[DFT-PBE] Pb3ZnS4 [R-3m, #166]: average volume per atom = 24.2 A^3/atom
[PET-MAD-S 1.6 (machine-learned potential)] MgTe [F-43m, #216]: average volume per atom = 33.7 A^3/atom [measured: MgTe (P63mc): volume = 32.42 Å³/atom (diffraction)]
[PET-OMat-S (machine-learned potential)] Pb2MnFeO6 [P4/mmm, #123] (remark: without LO-TO splitting): top zone-centre optical mode = 515 1/cm
[GFN1-xTB (tight binding)] InGaAlP3 [Imm2, #44]: Debye temperature (elastic) = 354.8 K